Calculated properties

Co7Ag (space group Fm-3m); r²SCAN; mean atomic volume: 11.7 Å³ per atom
tetragonal carbon dioxide (space group P4_2/mnm), external pressure of 0.5 GPa; r2SCAN+D3(BJ) (remark: doubtful: two programs disagree under rVV10); mean atomic volume: 13.3 Å³ per atom [measured: CO2 (Pa-3) at ambient pressure: volume 14.82 Å³/atom (150 K, diffraction)]
In2Al5P5Sb2 (space group R3m), +3% uniaxial strain along [11-20]; r²SCAN; mean atomic volume: 24.7 Å³ per atom
Rh2O3(II)-type aluminum oxide; LDA; mean atomic volume: 8.1 Å³ per atom [measured: Al2O3 (R-3c): volume 8.47 Å³/atom (diffraction)]
orthorhombic calcium zirconium oxide, +2.4% equibiaxial strain in (010); HSE; mean atomic volume: 13.3 Å³ per atom [measured: unstrained CaZrO3 (Pnma): volume 12.87 Å³/atom (diffraction)]
orthorhombic MgZrPt4Ga2 (space group Amm2); r²SCAN; mean atomic volume: 16.5 Å³ per atom
orthorhombic Ti3Ni3GeSi2 (space group Imm2); r²SCAN; mean atomic volume: 14.4 Å³ per atom
trigonal BaSr2Ti3O9 (space group P-3m1); r²SCAN; mean atomic volume: 12.3 Å³ per atom